* monoclinic Cs3RbCu2P2 (space group Pm, No. 6): PBEsol mean atomic volume 30.5 Å3/atom
* orthorhombic ordered Sn0.5Ge0.25Si0.25 (space group Pmm2, No. 25): r²SCAN-L mean atomic volume 28.0 Å3/atom
* orthorhombic ZrCuInAl (space group Pmmm, No. 47): r2SCAN mean atomic volume 17.8 Å3/atom
* In5PAsSb3 (space group Imm2): r2SCAN mean atomic volume 31.8 Å3/atom
* tetragonal cadmium selenide (space group P42/mnm, No. 136): HSE06 mean atomic volume 30.5 Å3/atom [lab value: CdSe (P63mc): volume 28.05 Å³/atom (diffraction)]
* orthorhombic InGa2AlSbAs3 (space group Amm2, No. 38): PBEsol mean atomic volume 25.5 Å3/atom
* hexagonal Ti4AuC2S (space group P-6m2, No. 187): MACE-MPA-0 (machine-learned potential) mean atomic volume 13.3 Å3/atom
* Ti2W3N5 (space group P-6m2): r2SCAN mean atomic volume 10.0 Å3/atom
* orthorhombic lithium hafnate (space group Cmmm, No. 65): r2SCAN mean atomic volume 10.6 Å3/atom
* hexagonal Ir2B (space group P63/mmc, No. 194): SevenNet-0 (machine-learned potential) (remark: doubtful: it relaxed to a cell whose proportions differ from the given one's by over 8%) mean atomic volume 11.7 Å3/atom
* tetragonal yttrium disilicide: PET-OMat-S (machine-learned potential) mean atomic volume 19.3 Å3/atom [lab value: YSi2 (P6/mmm): volume 17.53 Å³/atom (diffraction)]
* Hf3ZrCN3 (space group Pm-3m): HSE06 mean atomic volume 11.7 Å3/atom
* tetragonal Zr4AgGa (space group I422, No. 97), -0.8% uniaxial strain along [100]: PBEsol mean atomic volume 20.1 Å3/atom
* triclinic TlCdInI5Br (space group P1, No. 1): HSE06 mean atomic volume 42.2 Å3/atom
* trigonal SrMg2PAs (space group P3m1, No. 156): LDA mean atomic volume 22.9 Å3/atom
* MgZr3Pt2PdAl2 (space group Amm2): PBEsol mean atomic volume 17.7 Å3/atom
* orthorhombic ZrGaAl (space group Pmma, No. 51): PBEsol (remark: doubtful: it relaxed to a cell whose proportions differ from the given one's by over 8%) mean atomic volume 17.4 Å3/atom
* cubic Rb2NbCl6 (space group Fm-3m, No. 225): PBEsol mean atomic volume 27.4 Å3/atom
* PdP2S6 (space group Pmna): PBEsol mean atomic volume 21.9 Å3/atom
* monoclinic Sr2MgTeO6 (space group C2/m, No. 12): optPBE-vdW mean atomic volume 12.9 Å3/atom
* orthorhombic ZrIrSi (space group Pnma, No. 62): r2SCAN mean atomic volume 16.1 Å3/atom
* PtCu (space group P4/mmm): PET-MAD-S 1.6 (machine-learned potential) mean atomic volume 13.5 Å3/atom
* hexagonal ordered W0.75Mo0.25N (space group P-6m2, No. 187): HISS+SOC mean atomic volume 9.9 Å3/atom
* orthorhombic V3WSi2 (space group Fmm2, No. 42): PBEsol mean atomic volume 13.3 Å3/atom